compound	space group	case	method	remark	result	expt.
SnSi3	Pmmn	(100) surface, 6.0 Å film, hydrogen-capped	PBEsol	-	ionization energy 4.8 eV	-
intermetallic Pt2SnBi(11-20) surface	P-6m2	6.4 Å film	r2SCAN+SOC	-	surface energy 0.9 J/m2	-
CdHgZn2S3Se	Cm	-	r²SCAN	-	transverse speed of sound in a polycrystal 2.010 km/s; elastic Debye temperature 235.4 K	-
Hf2TaMoSi2	Pmn21	-	r2SCAN+SOC	doubtful: it includes the strain energy of another functional's geometry	formation energy -0.8 eV/atom	-
ScTiAl6	P4/mmm	neutral Ti vacancy, 64-atom cell	r²SCAN	-	mean outward shift of the defect site's first shell of neighbours -0.037 Å; largest shift of a host atom 0.047 Å	-
Nb2WTiSi4	Pmm2	Mo substituting for W, 1 in 4	HSE12s	-	density of states within about 0.4 eV of the Fermi level 0.370 states/eV per atom	-
YMoN3	C2/c	-	DSH	-	computed band gap 3.2 eV	-
BrTe2Tl5	I4/mcm	neutral point defect Te_Br, 32-atom cell	TM	-	computed widest gap near the Fermi level 0.371 eV; computed gap between filled and empty levels 0.000 eV	-
magnesium boride (MgB7)	Imma	point defect Hg_B (site 1 of 5), 1 in 28	BEEF-vdW	-	computed widest gap near the Fermi level 0.746 eV; computed gap between filled and empty levels 0.000 eV	undoped MgB7 (Imma): band gap = 1.9 eV (single crystal, UV-vis spectroscopy)
Li3NbO4	I-43m	N substituting for O (next to 3 Li and 3 Nb), 1 in 16	CAM-B3LYP	doubtful	computed widest gap near the Fermi level 5.380 eV	-
As2O6Ra	P-31m	neutral point defect V_As, 27-atom cell, from the pure elements	r²SCAN	-	formation energy 11.7 eV	-
La2O7Zr2 pyrochlore	-	point defect C_O (next to 4 La), 1 in 28	r2SCAN+rVV10	-	net spin moment of the cell 2 μB; largest spin moment on one atom 1.264 μB	-
ZnSnPBi	Cc	-	PBEsol	-	density 6.414 g/cm³; mean distance to the nearest neighbour 2.489 Å; lattice constant a 8.555 Å; lattice constant b 8.578 Å; lattice constant c 7.333 Å; β of the conventional cell 125.3 °	-
NiBi	Cmcm	(100) surface, 7.4 Å film	MS-PBEl	doubtful: it includes the strain energy of another functional's geometry	surface energy 0.9 J/m2	-
TeOS	P21/m	-	r2SCAN+D3(BJ)	-	volume 19 Å³/atom	-
intermetallic Ba4ZnAg2Al	Pmm2	-	GAM	doubtful: it includes the strain energy of another functional's geometry	energy of mixing from Ba4Zn3Al and Ba4Ag3Al in the Pmm2 structure 11.94 meV/atom	-